B2 CoFe (Pm-3m), -1% biaxial strain in the (001) plane by GGA-PBEsol -> average volume per atom 11 Å3/atom [lab value: unstrained CoFe (Pm-3m): volume = 11.66 Å³/atom (diffraction)]
La₂NiZn₁₀ (I4/mmm) by GGA-PBE -> average volume per atom 19 Å3/atom
Pd2Cd (P63/mmc) by GGA-PBE -> average volume per atom 18 Å3/atom
Re₂SSe₂Te (P3m1) by PBE+D3(BJ) -> average volume per atom 20 Å3/atom
KLaSn₂O₆ (P4/mmm), biaxial ε∥ = +1%, (001) plane by MACE-MPA-0 (machine-learned potential) -> average volume per atom 14 Å3/atom
Ag₇In₅ (Imm2), ε_[100] = +0.8%, uniaxial by GGA-PBEsol -> average volume per atom 19 Å3/atom
PbGe (F-43m) by GGA-PBE -> average volume per atom 33 Å3/atom
Pt2GeSi (Pmn21), -1.5% biaxial strain in the (010) plane by GGA-PBE -> average volume per atom 16 Å3/atom
potassium fluoride (KF) (Fm3̄m) by CHGNet 0.3.0 (machine-learned potential) -> average volume per atom 20 Å3/atom [lab value: volume = 19.11 Å³/atom (diffraction)]
SiGe (Pmma), -3% biaxial strain in the (100) plane by GFN1-xTB (tight binding) -> average volume per atom 22 Å3/atom
RuAl₂ (I4/mmm) by GGA-PBEsol -> average volume per atom 14 Å3/atom
CdHgSeTe (R3m), biaxial ε∥ = +2%, (0001) plane by PET-MAD-S 1.6 (machine-learned potential) -> average volume per atom 33 Å3/atom
WNbCo₆ (P4/mmm), biaxial ε∥ = +3.6%, (001) plane by GGA-PBEsol -> average volume per atom 12 Å3/atom
TiVO₄ (Pc), biaxial ε∥ = +2.25%, (001) plane by PET-OMat-S (machine-learned potential) -> average volume per atom 11 Å3/atom
YIn₃N₄ (Cmmm), biaxial ε∥ = -0.75%, (100) plane by MACE-MPA-0 (machine-learned potential) -> average volume per atom 13 Å3/atom
Sn3Si7 (I-4m2) by GFN1-xTB (tight binding) -> average volume per atom 25 Å3/atom